First-principles data

MACE-MPA-0 (machine-learned potential) predicts that rhombohedral Pb<sub>2</sub>CoMn<sub>3</sub>V<sub>2</sub> [R3m, rhombohedral] has a bulk elastic modulus of 96 GPa.
PET-OMAD-S (machine-learned potential) gives trigonal Sn<sub>2</sub>Pb<sub>4</sub>S<sub>3</sub>Te<sub>3</sub> [P3m1, trigonal] a bulk elastic modulus of 47 GPa.
MACE-MPA-0 (machine-learned potential) predicts that Ba2PdSe [R-3m] has a bulk elastic modulus of 32 GPa.
GGA-PBEsol gives rhombohedral Hg<sub>3</sub>MgS<sub>2</sub>Se<sub>2</sub> [R3m, rhombohedral] (constrained to the MgCd<sub>3</sub>S<sub>2</sub>Se<sub>2</sub> lattice) a bulk elastic modulus of 59 GPa.
MACE-MPA-0 (machine-learned potential) gives monoclinic Ni<sub>3</sub>Pt<sub>3</sub>Ge<sub>4</sub> [Cm, monoclinic] a bulk elastic modulus of 149 GPa.
GGA-PBEsol predicts that tetragonal SnZnPt<sub>2</sub>Ca [P4/nmm, tetragonal] has a bulk elastic modulus of 106 GPa.
GGA-PBEsol gives orthorhombic gallium niobate (GaNbO<sub>4</sub>) [Pnc2, orthorhombic] a bulk elastic modulus of 189 GPa.
LDA gives hexagonal TlSb<sub>2</sub> [P6/mmm, hexagonal] a bulk elastic modulus of 55 GPa.
r2SCAN+D3(BJ) predicts that SnPt2S3Se3 [P3m1] has a bulk elastic modulus of 45 GPa.
MACE-MPA-0 (machine-learned potential) predicts that MgHf3N4 [I4/mmm] has a bulk elastic modulus of 235 GPa.
EAM (force field) gives trigonal Al<sub>3</sub>Cu<sub>10</sub>Ni [P3m1, trigonal] a bulk elastic modulus of 83 GPa.
GGA-PBEsol gives InAl5As3Bi3 [P3m1] a bulk elastic modulus of 52 GPa.
PET-OMat-S (machine-learned potential) gives tetragonal Hg<sub>4</sub>BeSe<sub>5</sub> [I-4, tetragonal] a bulk elastic modulus of 46 GPa.
N12 gives rhombohedral Be<sub>3</sub>CdS<sub>3</sub>Te [R3m, rhombohedral] a bulk elastic modulus of 73 GPa.
r²SCAN predicts that trigonal Mn<sub>6</sub>CO<sub>2</sub> [P-31m, trigonal] (at 10 GPa) (remark: doubtful) has a bulk elastic modulus of 162 GPa.
MACE-MPA-0 (machine-learned potential) predicts that hexagonal Pd<sub>2</sub>AsTe [P-6m2, hexagonal] has a bulk elastic modulus of 113 GPa.
GGA-PBEsol predicts that TiSi2 [P6422] has a bulk elastic modulus of 155 GPa. Measurements on TiSi2 (Fddd) find a bulk modulus of 148.9 GPa (single crystal, Hill average of Nakamura's measured elastic constants).
SevenNet-0 (machine-learned potential) predicts that monoclinic Rh<sub>2</sub>CaSrO<sub>6</sub> [C2/m, monoclinic] has a bulk elastic modulus of 140 GPa.
EAM (force field) gives orthorhombic Al<sub>2</sub>Cu<sub>2</sub>AgPt<sub>3</sub> [Pmmm, orthorhombic] (remark: doubtful: it relaxed to a cell whose proportions differ from the given one's by over 8%) a bulk elastic modulus of 178 GPa.
GGA-PBEsol gives orthorhombic PdPtCo<sub>2</sub> [Pmmm, orthorhombic] a bulk elastic modulus of 231 GPa.
MACE-MPA-0 (machine-learned potential) gives orthorhombic Cu<sub>4</sub>RbCsAs<sub>2</sub> [Pmm2, orthorhombic] a bulk elastic modulus of 36 GPa.
r²SCAN predicts that trigonal Ag<sub>2</sub>Mg<sub>2</sub>Sr<sub>3</sub>P<sub>4</sub> [P-3m1, trigonal] has a bulk elastic modulus of 61 GPa.
PET-OMAD-S+D3(BJ) (machine-learned potential) gives Ga5P2AsSb2 [I-4m2] a bulk elastic modulus of 68 GPa.
GGA-PBEsol gives tetragonal Ni<sub>5</sub>Fe<sub>4</sub> [I4/mmm, tetragonal] (remark: doubtful: the cell is unstable against strain in DFT) a bulk elastic modulus of 211 GPa.